DFT results

formula; symmetry; system; observed; theory; result
Be2AlF7; R-3; (01-12) surface; -; r²SCAN; E_surf 0.54 J/m2
LaOS; Cmce; -; -; r²SCAN; high-frequency dielectric constant ε∞ (r2SCAN) 5.32
MgZn2O3; Immm; (150) surface; -; r²SCAN; E_surf 1.13 J/m2
Ba3GeO; P63/m; -; Ba3GeO (orthorhombic inverse perovskite, Pnma): band gap 0.58 eV (ceramic, 300 K, diffuse reflectance); HSEsol; calculated energy gap 1.04 eV
K5Te; Pmmn; -; -; r²SCAN; "density ρ 1.45 g/cm³; energy relative to competing phases 128 meV atom⁻¹; energy of cohesion 1.57 eV/atom; DOS at the Fermi level 0.46 per eV per atom"
VB2O5; C2; -; -; r²SCAN+U; E_form -2.50 eV/atom
NbPTe; Immm; -; -; r²SCAN+rVV10; net magnetic moment μ 0.00 μB per atom
Ba2InUS6; Pmn2_1; -; -; r²SCAN; "density ρ 5.26 g/cm³; energy relative to competing phases 21 meV atom⁻¹; energy of cohesion 4.75 eV/atom"
YAlH6; R-3m; -; -; r²SCAN+rVV10; V/N 8.4 Å³/atom
AgMg2InTe4; I-42m; -; -; r²SCAN+rVV10; "density ρ 4.83 g/cm³; energy relative to competing phases 9 meV atom⁻¹; energy of cohesion 3.09 eV/atom"
KGa3Al2SnP6; R3m; -; -; HSE; BTE-calculated κ_latt in the direction of easiest heat flow at 300 K (DFT-HSE06) 14.37 W/(m·K)
Zr2BS; R-3m; spin-orbit: if heavy; -; anisotropic Eliashberg theory in r²SCAN; Tc (anisotropic Eliashberg, r2SCAN, any SOC correction included) 0.3 K
ScRh3B; Pm-3m; -; volume 13.56 Å³/atom (diffraction); r²SCAN; V/N 13.7 Å³/atom
Sn5Se7; C2/m; -; -; r²SCAN+rVV10; V/N 26.8 Å³/atom
YBi2AlO6 (0001); R3; -; -; r²SCAN; E_surf 0.88 J/m2
CaHg2; P6/mmm; spin-orbit: if heavy; -; Eliashberg theory (on r²SCAN's linear response, with PBEsol's spin-orbit correction); "clean-limit coherence length (r2SCAN, with any SOC correction) 2297 nm; λ⟨ω²⟩ (r2SCAN, with any SOC correction) 39 meV²"